HSE06@PBE predicts that MoWO₆ (P4mm) (-1.2% biaxial strain in the (110) plane) (remark: doubtful: the cells may differ in a second way, such as a distortion that only some of them made, so their differences needn't come from the stated change) has a theoretical smallest direct gap of 1.511 eV.
HSE06 hybrid DFT gives Mg₂Zn₂Si₄P₃N₅ (P1) (+1% uniaxial strain along [100]) a theoretical smallest direct gap of 2.853 eV.
HSEsol gives SrAl₂TiO₆ (R32) a theoretical smallest direct gap of 3.186 eV.
LAK gives Mg₃Hf₂O₇ (Cmc2₁) (+1.5% biaxial strain in the (001) plane) a theoretical smallest direct gap of 5.189 eV.
As measured, SiC (F-43m) has a smallest direct gap of 6.0 eV (3C, 298 K). GW (G0W0 from PBE) predicts that zinc-blende silicon carbide has a theoretical smallest direct gap of 5.618 eV.
Experimentally, unstrained CuI (γ, F-43m) has a band gap of 3.1 eV (direct). PBEsol0 predicts that wurtzite copper(I) iodide (P6₃mc) (+2% uniaxial strain along [0001]) has a theoretical smallest direct gap of 2.433 eV.
DFT (PBE) gives SnGeO₄ (P2₁/c) (+1% biaxial strain in the (001) plane, other dimensions held) a theoretical smallest direct gap of 0.554 eV.
PBE0 gives hafnium titanate (Pmmm) (+1.5% uniaxial strain along [010], other dimensions held) a theoretical smallest direct gap of 4.169 eV.
GLLB-SC predicts that petedunnite (CaZnSi₂O₆) (C2/c) (+0.75% shear strain between [100] and [010]) has a theoretical smallest direct gap of 7.423 eV.
Measurements on LiNbO3 (R3c) find a smallest direct gap of 4.12 eV (optical absorption). HSEsol predicts that paraelectric LiNbO3 (R-3c) has a theoretical smallest direct gap of 3.869 eV.
PBE+D3(BJ) gives KCuH₂O₂ (Pm) a theoretical smallest direct gap of 0.820 eV.
PBE0@PBE predicts that InAl₃As₄ (Amm2) (-1% biaxial strain in the (010) plane) has a theoretical smallest direct gap of 2.535 eV.